Q: What does r2SCAN give for cubic BaPtGa (space group P2₁3)?
A: The V/N is 27.1 Å³/atom.

Task: estimate the r2SCAN result for orthorhombic BaLuO₂Cl (space group Pnma).
Answer: V/N 19.4 Å³/atom

Q: What does r2SCAN give for hexagonal Mn₂Ni₃Ge₃ (space group P6₃/mcm) (non-spin-polarized)?
A: The V/N is 12.4 Å³/atom.

Task: estimate the r2SCAN+U result for Rb2CoI4 (space group P21/m).
Answer: V/N 44.7 Å³/atom
Measurements on Rb2CoI4 (P21/m) find a volume of 43.51 Å³/atom (diffraction).